Q: What does HSE06+D3 give for As2Se3 [C2/m]?
A: The lattice parameter a is 13.77 Å, the unit-cell edge length b is 3.704 Å, the lattice parameter c is 9.504 Å, the mass density is 5.320 g/cc, the mean NN distance is 2.456 Å and the angle between the a and c axes of the conventional cell is 94.86 deg.
As measured, it has a = 13.37, b = 3.73, c = 9.31 Å (powder, diffraction, on the paper's own axes). As measured, As2Se3 (amorphous, glass) has a density of 4.69 g/cm³.

Q: What does HSE06+D3 give for C22H12S4 [P-1, triclinic] (pressure: 2 GPa)?
A: The calculated direct band gap is 2.278 eV.

Task: estimate the r2SCAN result for Ca2Fe2Ge2N [C2/m] (remark: doubtful: it includes the strain energy of another functional's geometry).
Answer: E_f -0.47 eV atom⁻¹

Q: What does LDA give for C10H14MgN4O8 [P-1, triclinic] (pressure: 2 GPa)?
A: The calculated band-gap energy is 2.88 eV.

Q: What does SevenNet-0 (machine-learned potential) give for LiTaSe2 [P63/mmc, hexagonal] (lattice parameters set to LiTaS2 values)?
A: The lowest Γ-point phonon frequency excluding acoustic modes (imaginary reported as negative) is 44.93 cm-1.

Q: What does r2SCAN give for CrPt2In [P4/mmm, tetragonal] (ε_biax = -1.2% in the (001) plane)?
A: The volume per atom is 16.1 A^3/atom.

Q: What does revTPSS give for ZrWSe4 [P2/m] (remark: doubtful: it includes the strain energy of another functional's geometry)?
A: The E_f is -0.78 eV atom⁻¹.

Task: estimate the PBEsol result for Pb2Cd3Se3Te2 [R3m, rhombohedral].
Answer: conduction-band effective mass 0.24 m_e

Q: What does HSE06 give for Pd2CrTe4 [C2/m] (spins 90° spiral)?
A: The largest local spin magnetic moment μ_spin is 3.309 μ_B.

Q: What does r2SCAN give for Fe7Al [I4/mmm, tetragonal] (ε_biax = +1.2% in the (001) plane)?
A: The volume per atom is 12.0 A^3/atom.

Task: estimate the PBEsol result for KCrS2O8 [P-3, trigonal].
Answer: longitudinal acoustic velocity (polycrystalline average) 4.592 km s⁻¹, transverse acoustic velocity vT in polycrystalline form 2.934 km s⁻¹ and Debye temperature ΘD from the average sound velocity 406.3 K

Task: estimate the HSE06 result for Pd3Cu3Au2 [Cmmm, orthorhombic] (ε_biax = +2% in the (001) plane).
Answer: near-Fermi-level density of states (DOS, window half-width ≈ 0.2 eV) 0.234 states/eV per atom

Q: What does r2SCAN+SOC give for PtCoO2 [R-3m, rhombohedral] ([1-100] axis strained by -3%, remaining dimensions unchanged)?
A: The near-Fermi-level density of states (DOS, window half-width ≈ 0.2 eV) is 0.116 states/eV per atom.

Task: estimate the MACE-MPA-0 (machine-learned potential) result for Au5Cu3 [I4mm] (at 8 GPa).
Answer: volume per atom 15.1 A^3/atom

Q: What does PET-OMat-S (machine-learned potential) give for ordered SnHgS0.5Se0.5Te [R3m, rhombohedral]?
A: The E_f is -0.18 eV atom⁻¹.

Task: estimate the vdW-DF2 result for LiSr2AuO4 [P4/mmm, tetragonal].
Answer: hole effective mass mh* harmonically averaged over directions 1.534 m_e, GH 38.08 GPa, isotropic Young's modulus in the Voigt–Reuss–Hill (VRH) scheme 99.29 GPa, C11 211.8 GPa and C12 43.82 GPa

Q: What does r2SCAN+D3(BJ) give for stannic fluoride (SnF4) [C2/c, monoclinic] (pressure: 2 GPa)?
A: The conduction-band effective mass is 0.50 m_e.

Task: estimate the MACE-MPA-0 (machine-learned potential) result for Pt3Au [Pm-3m, cubic] (remark: without LO-TO splitting).
Answer: highest-frequency Γ mode without LO–TO splitting 163 cm-1

Task: estimate the HSE06 result for LaFeAl4 [Pmma].
Answer: near-Fermi-level density of states (DOS, window half-width ≈ 0.4 eV) 0.373 states/eV per atom

Task: estimate the SOGGA result for LaCrC2 [Amm2, orthorhombic] (ferromagnetic alignment).
Answer: magnetic moment 0.29 μB per atom

Task: estimate the HSE06 result for cupric molybdate-III.
Answer: calculated band-gap energy 2.55 eV

Q: What does PBEsol give for Ca2AsI [P3m1, trigonal]?
A: The lowest Γ-point phonon frequency excluding acoustic modes (imaginary reported as negative) is 55.58 cm-1, the mean clamped-ion dielectric constant is 5.598, the static refractive index n(0) averaged over directions is 2.366 and the optical anisotropy Δn (ne − no) is -0.156.

Task: estimate the r2SCAN result for NbTaCo3Ir [R3m, rhombohedral] (remark: doubtful).
Answer: GH 103.8 GPa, isotropic Young's modulus in the Voigt–Reuss–Hill (VRH) scheme 270.7 GPa, C11 401.5 GPa, C12 179.9 GPa, C13 162.2 GPa and C33 289.2 GPa

Q: What does PET-OMat-S (machine-learned potential) give for Fe4PtPdNi2 [Cmmm, orthorhombic] (pressure: 10 GPa)?
A: The volume per atom is 11.3 A^3/atom.